When Bi5Ni5Th6Sb3 (No. 1) is calculated with DFT (r2SCAN), the calculated smallest valence-to-conduction band separation at the same k-point is 0.72 eV.

We ran DFT-LDA on RuCrP (No. 62) and found that its total magnetic moment per atom is 0.0 μB per atom.

When BeHPO4·5H2O (No. 1) is calculated with r²SCAN+rVV10, the calculated smallest valence-to-conduction band separation at the same k-point is 5.97 eV.

When magnesium indium selenide (No. 111) is calculated with r²SCAN+rVV10, the total magnetic moment per atom is 0.0 μB per atom.

When MoSmBa2O6 (No. 12) is calculated with r²SCAN+U (remark: 4f levels left out), the calculated smallest valence-to-conduction band separation at the same k-point is 0.95 eV.

We ran r²SCAN+rVV10 on ThGeTe (No. 62) and found that its density is 8.76 g/cm^3, its energy above the lowest-energy combination of other phases is 18 meV per atom, its atomisation energy per atom is 5.44 eV/atom and its electronic DOS g(EF) is 0.08 per eV per atom. As measured, ThGeTe (tetragonal) has a density of 8.97 g/cm³ (powder, X-ray density).

When cubic rubidium magnesium fluoride is calculated with PBEsol's harmonic phonons, and in part a learned potential's expansion of a structure that it relaxed and DFT didn't, the bandgap shift ΔEg due to zero-point motion is -762 meV, the change in the energy gap at 300 K from its clamped-nuclei value is -1074 meV and the slope of Eg(T) at T ≈ 300 K is -1.816 meV/K.

When Mo2ScB4 (No. 71) is calculated with DFT (r2SCAN), the G is 225 GPa and the Young's modulus is 529 GPa.

We ran r²SCAN+U on calcium titanium silicate (No. 15) and found that its total magnetic moment per atom is 0.0 μB per atom.

When EuTiO4H (No. 12) (U: 5, valence: 3) is calculated with r²SCAN+U, with Eu³⁺ and U = 5 eV, the highest filled 4f level in r2SCAN+U is -3.1 eV and the lowest-lying empty 4f level position calculated with r2SCAN + Hubbard U is 2.5 eV.

We ran DFT (r2SCAN) on V2NaSe4 (No. 58) and found that its largest atom-resolved magnetic moment is 1.39 μB, its μ0M is 0.00 T and its magnetic energy difference ΔE = E_other − EFM (lowest-energy other order) is -65 meV per magnetic atom.

We ran DFT (PBE) on Cs3Cl4 (No. 139) and found that its total magnetic moment per atom is 0.0 μB per atom.

When FeLiF4 (No. 113) is calculated with r²SCAN+U, the density is 3.56 g/cm^3 and the energy above the lowest-energy combination of other phases is -4 meV per atom.

We ran r²SCAN+rVV10 on MgNa2GeTe4 (No. 121) and found that its formation energy from the elements is -0.7 eV/atom.

We ran DFT (r2SCAN) on Ni4HfB (No. 191) and found that its density is 10.36 g/cm^3, its energy above the lowest-energy combination of other phases is 64 meV per atom, its atomisation energy per atom is 5.63 eV/atom and its electronic DOS g(EF) is 0.49 per eV per atom.

We ran r²SCAN+U on Mn2NiF6 (No. 10) and found that its density is 4.24 g/cm^3 and its energy above the lowest-energy combination of other phases is 59 meV per atom.

We ran DFT (PBE) on europium orthosilicate (No. 11) and found that its largest atom-resolved magnetic moment is 6.69 μB, its μ0M is 1.53 T, its modulus of the electron spin polarization P(EF) is 93 % and its magnetic energy difference ΔE = E_other − EFM (lowest-energy other order) is 5.9 meV per magnetic atom. As measured, Eu2SiO4 (P21/c) has an ordered moment of 6.36 μB (for Eu, saturation magnetization per Eu ion). As measured, Eu2SiO4 (orthorhombic, Pnma) has a saturation moment per atom of 1.86 μB (single crystal, 0 K).

When SrLaCoFeO6 (R3) is calculated with r²SCAN+U, the total magnetic moment per atom is 0.6 μB per atom.

We ran DFT (PBE) on cadmium telluride (No. 87) and found that its cell volume per atom is 43 Å3/atom. As measured, CdTe (F-43m) has a volume of 34.01 Å³/atom (diffraction).

When V3PN (No. 63) is calculated with DFT (r2SCAN), the density is 5.99 g/cm^3, the energy above the lowest-energy combination of other phases is 17 meV per atom, the atomisation energy per atom is 5.49 eV/atom and the electronic DOS g(EF) is 0.63 per eV per atom.

We ran r²SCAN+rVV10 on ScOBr·H2O (No. 11) and found that its total magnetic moment per atom is 0.0 μB per atom.

When Al2TlSbO6 (No. 147) is calculated with r²SCAN+rVV10, the formation energy from the elements is -2.2 eV/atom.

When full-Heusler VRu2Ge is calculated with DFT (PBE), the largest atom-resolved magnetic moment is 0.97 μB, the μ0M is 0.21 T, the modulus of the electron spin polarization P(EF) is 99 % and the magnetic energy difference ΔE = E_other − EFM (lowest-energy other order) is 1 meV per magnetic atom.

When Fe2ClF5 (No. 109) is calculated with r²SCAN+U, the largest atom-resolved magnetic moment is 4.04 μB, the μ0M is 0.00 T and the magnetic energy difference ΔE = E_other − EFM (lowest-energy other order) is -94 meV per magnetic atom.

When AgLiNa2F6 (No. 225) is calculated with DFT (r2SCAN), the total magnetic moment per atom is 0.0 μB per atom.

When Sn2Hf5S12 (No. 12) is calculated with r²SCAN+rVV10, the formation energy from the elements is -1.5 eV/atom.

When NiCd2O4 (No. 227) is calculated with DFT (r2SCAN) (remark: the magnetic order is undecided), the largest atom-resolved magnetic moment is 1.97 μB, the μ0M is 0.53 T, the modulus of the electron spin polarization P(EF) is 100 % and the magnetic energy difference ΔE = E_other − EFM (lowest-energy other order) is 0.0 meV per magnetic atom.

We ran DFT (r2SCAN) on CoNiB2 (Pmmn) (remark: the magnetic order is undecided) and found that its largest atom-resolved magnetic moment is 0.17 μB, its μ0M is 0.00 T, its modulus of the electron spin polarization P(EF) is 0.0 % and its magnetic energy difference ΔE = E_other − EFM (lowest-energy other order) is -1 meV per magnetic atom.

When Tl2TeBr6 (No. 128) is calculated with DFT (r2SCAN), the formation energy from the elements is -0.7 eV/atom.

We ran r²SCAN+rVV10 on beta-manganese dioxide and found that its density is 5.29 g/cm^3 and its atomisation energy per atom is 5.13 eV/atom. Experiment gives it a density of 5.2 g/cm³ (β, polianite, well-formed crystals) and a cohesive energy of 4.4716 eV per atom (tetragonal, 0 K).

When EuH2P2O5 (No. 38) is calculated with r²SCAN+rVV10, the calculated smallest valence-to-conduction band separation at the same k-point is 1.22 eV.

When HgPbCs2F6 (No. 225) is calculated with DFT (r2SCAN), the cell volume per atom is 24 Å3/atom.